First-principles data

HfSn2C3 (#156) by GGA-PBEsol → Debye temperature from elastic wave velocities 378.8 K
HfPdIn2 (#123) by rev-vdW-DF2 → Debye temperature from elastic wave velocities 246.0 K
Li2CdSiSe4 (I-4) by GGA-PBEsol → Debye temperature from elastic wave velocities 213.2 K
PbSi5 (#44) by GGA-PBEsol → Debye temperature from elastic wave velocities 381.0 K
Zn4SeTe3 (P3m1) by HSE06 → Debye temperature from elastic wave velocities 233.1 K
Zr4CN3 (#47) by HSE06 → Debye temperature from elastic wave velocities 713.3 K
YScAuAg (#216) by GGA-PBEsol → Debye temperature from elastic wave velocities 205.3 K
ordered In0.25Al0.75P0.5Sb0.5 (#35) by PET-OMAD-S (machine-learned potential) → Debye temperature from elastic wave velocities 300.4 K
Cs2CaI4 (#139) by GGA-PBEsol → Debye temperature from elastic wave velocities 103.8 K
InB3P2As2 (#38) by MACE-MPA-0 (machine-learned potential) → Debye temperature from elastic wave velocities 357.4 K
CuNiGaAl (#99) by GGA-PBEsol → Debye temperature from elastic wave velocities 380.7 K
Na2YCuI5Br (P1) by GGA-PBEsol → Debye temperature from elastic wave velocities 110.3 K
MgPbGeO4 (#26) by GGA-PBEsol → Debye temperature from elastic wave velocities 340.6 K
RbAg3TeSe (#156) by LDA → Debye temperature from elastic wave velocities 145.2 K
Ti2Ta3 (#12) by HSE06 → Debye temperature from elastic wave velocities 279.6 K
PbCl2-type BaF2 by r²SCAN → Debye temperature from elastic wave velocities 252.5 K; vs experiment: BaF2 (Fm-3m): Debye temperature 282 K (from elastic constants, ultrasonic elastic constants at low temperature)